Calculated properties

PBEsol gives LiRhAl2 in Fm-3m, No. 225 a formation energy of -0.7 eV per atom.
WC predicts that Al substituting for Pb in a sheet of PbO (25% Al) (remark: doubtful) has an ionization potential of 2.3 eV.
rev-vdW-DF2 predicts that orthorhombic PdS2 in Pbca, No. 61 has a formation energy of -0.4 eV per atom. Measurements on it find a formation enthalpy of -78 kJ/mol (give or take 0.044, at 298 K).
MACE-MPA-0 (machine-learned potential) gives Sn on the In site (Sn(In)) in ordered InGa0.5Al0.5O3 in P-6m2, No. 187 (substituted fraction x = 1/6) a substitution energy of 0.3 eV.
PBE gives a (311) slab of Au (approximately 12 Å thick, with Fe on the outermost Au sites) a density of states within about 0.2 eV of the Fermi level of 0.788 states/eV per atom, a spin polarisation near the Fermi level of -55.44 % and a largest spin moment on one atom of 3.132 μB.
PBEsol predicts that Na4Pd3AuPb4 in C222, No. 21 has a volume of 22 Å³ per atom.
LDA predicts that TiMoS4 in P-6m2 (remark: doubtful) has a density of states within about 0.4 eV of the Fermi level of 0.237 states/eV per atom.
optB88-vdW gives zinc blende AlP a volume of 21 Å³ per atom.